YbCuAl (P-62m): calculated and measured properties

Band gap
- calculated, r²SCAN: 0.00 eV
- lab: 0 eV (a metal, no gap)